First-principles data

Within DFT (PBE), alpha-quartz silica is found to have a theoretical band gap of 5.85 eV. As measured, it has a band gap of 8.9 eV (α-quartz).
Within LAK, Li2TaAsO6 [R-3] (lattice parameters set to Li2TaNbO6 values) is found to have a theoretical band gap of 2.85 eV.
Within DFT (PBEsol), β-pyrochlore CsOs2O6 (at 6 GPa) is found to have a theoretical band gap of 0.00 eV. As measured, CsOs2O6 (β-pyrochlore, Fd-3m) at ambient pressure has a band gap of 0 eV (a metal, no gap).
Within PBE0@PBE, SnGeSi2O8 [Immm] is found to have a theoretical band gap of 5.26 eV.
Within DFT (PBE), PtPdSi2 [Pmn2_1] ((001)-plane biaxial strain: -3%) is found to have a theoretical band gap of 0.00 eV.
Cd2HgF6 [Immm] (+2% equibiaxial strain in (100), other strain components zero) was studied in DFT-LDA, where its theoretical band gap equals 1.65 eV.
Within WC, MnFeNi [P3m1] (strained +1.8% in shear between [0001] and [1-100]) is found to have a theoretical band gap of 0.00 eV.
Within WC, SrSi2 [P4132] (+2.25% biaxial strain in the (001) plane) is found to have a theoretical band gap of 0.00 eV. In experiments on unstrained SrSi2 (SrSi2 type, P4332), the band gap is 0.04 eV (thermal gap from carrier density at 180-300 K, Hall carrier density).
BeZnSeTe [P3m1] was studied in PBE0@PBE, where its theoretical band gap equals 2.78 eV.
Within r²SCAN+D3(BJ), Mo2Se3Te [Imm2] ((010)-plane biaxial strain: -3%) is found to have a theoretical band gap of 0.66 eV. In experiments on Mo2Se3Te (alloy, P63/mmc), the optical gap is 1.42 eV (1 layer, photoluminescence peak).
MgZnSi2O6 [Cm] was studied in PBE0@PBE, where its theoretical band gap equals 6.39 eV.
A two-dimensional (2D) nanosheet of Cd2ZnCl6 was studied in DFT-LDA, where its theoretical band gap equals 3.73 eV.
Within hybrid DFT (HSE06), TiSiO4 [P2] (-1.6% uniaxial strain along [010]) is found to have a theoretical band gap of 5.81 eV.
MgZnF4 [Cmmm] ((001)-plane biaxial strain: -2.25%) was studied in HSE06@PBE, where its theoretical band gap equals 7.63 eV.
Within DFT (PBEsol), a two-dimensional (2D) nanosheet of HfZrO3Te (uniaxial strain of +2% parallel to the shortest primitive vector, no Poisson relaxation) is found to have a theoretical band gap of 0.91 eV.
ScGe2InTe5 [P3m1] was studied in LDA+SOC, where its theoretical band gap equals 0.00 eV.